Formula & Symmetry & Theory & Calculated maximum gap around the Fermi energy [eV] & Calculated energy of the lowest unoccupied state relative to the highest occupied state [eV] & measured \\
\hline
lanthanum bismuth oxide LaBiO3 & P21/c & DD-PBE0 & 3.118 & 3.118 & - \\
SnSSe & P3m1 & PBEsol+D3(BJ) & 0.429 & 0.429 & SnSSe (alloy, P-3m1): band gap = 1.59 eV (nanostructure, diffuse reflectance) \\